formula & symmetry & system & experimental value & functional & remark & result \\
\hline
Ac4Br4S3Se & I-42m, No. 121 & - & - & PET-OMat-S (machine-learned potential) & - & heat of formation -2.2 eV/atom \\
PSi & R3m, No. 160 & pressurized to 1 GPa & PSi (Cmc21) at ambient pressure: volume 20.64 Å³/atom (293 K, diffraction) & vdW-DF3-opt2 & - & mean atomic volume 20 Å^3/atom \\
ilmenite-type CdO3Sn & - & - & - & HSE06 hybrid DFT & - & mean atomic volume 13 Å^3/atom \\
CoGeNiZn & I-4m2, No. 119 & - & - & HSE06 hybrid DFT & without LO-TO splitting & highest optical phonon frequency at Γ 247 cm⁻¹ \\